According to r2SCAN, orthorhombic YNiSi$_2$(131) surface (space group Cmcm, #63) has an adsorption energy of whole CH4 in r2SCAN of -0.21 eV and an energy of CH4's fragments side by side in r2SCAN of 0.19 eV.

At the r2SCAN level, Zn2GeO4 (space group I-42d) shows a volume of 12.0 Å³ per atom. In experiments on Zn2GeO4 (R-3), the volume is 13.41 Å³/atom (diffraction).